Calculated properties

At the GW (G₀W₀@r²SCAN) level, NaBaP (space group P-62m) shows a calculated VBM–CBM gap of 1.81 eV. According to HSE06, GdRuZnB6 (space group Pbam) has a calculated VBM–CBM gap of 0.86 eV. According to HSEsol, BeTe (space group F-43m) has a calculated VBM–CBM gap of 2.53 eV. Experimentally, it has a band gap of 2.7 eV (zincblende). According to r2SCAN, Si16C17 (space group P31m) has a calculated VBM–CBM gap of 2.23 eV. According to TASK, ReB2-type ruthenium diboride (space group P63/mmc) has a calculated VBM–CBM gap of 0.00 eV. In experiments on RuB2 (orthorhombic layered, puckered boron honeycomb, Pmmn), the band gap is 0 eV (metallic, no gap). At the HSE06 level, CaLaCrO4F3 (space group Cc) shows a calculated VBM–CBM gap of 4.24 eV. At the r²SCAN+rVV10 level, Rb2HgGe (space group C2/m) shows a calculated VBM–CBM gap of 0.24 eV. According to r²SCAN+rVV10, LiBeP (space group P63mc) has a calculated VBM–CBM gap of 1.81 eV. According to evGW0, defect chalcopyrite HgIn2Te4 has a calculated VBM–CBM gap of 1.52 eV. In experiments on HgIn2Te4 (I-4), the band gap is 0.86 eV (defect chalcopyrite, 298 K, structure assignment uncertain). At the HSE06 level, lutetium lithium fluoride (LiLuF4) (space group I41/amd) shows a calculated VBM–CBM gap of 9.77 eV. In experiments on LiLuF4 (scheelite, I41/a), the band gap is 11.0 eV. At the r2SCAN level, IrSi3As3 (space group P1) shows a calculated VBM–CBM gap of 0.87 eV. As measured, IrSi3As3 (Cm) has a band gap of 1.2 eV (powder, diffuse reflectance). At the DD-r²SCANH with spin-orbit coupling level, ordered In0.2Al0.8Sb (space group I-4) shows a calculated VBM–CBM gap of 1.62 eV. At the HSE06 level, Cs6ZnTl6Ge6 (space group Pa-3) shows a calculated VBM–CBM gap of 0.78 eV. At the r2SCAN level, AlB2-type CaGa2 (space group P6/mmm) shows a calculated VBM–CBM gap of 0.00 eV. According to HSE06, Ga2AlN3 (space group P3m1) has a calculated VBM–CBM gap of 3.15 eV. In the lab, Ga2AlN3 (alloy, P63mc) shows a band gap of 4.09 eV (film, photoluminescence peak). At the HSE06 level, Li3PbBi3Te7 (space group R3) shows a calculated VBM–CBM gap of 1.42 eV.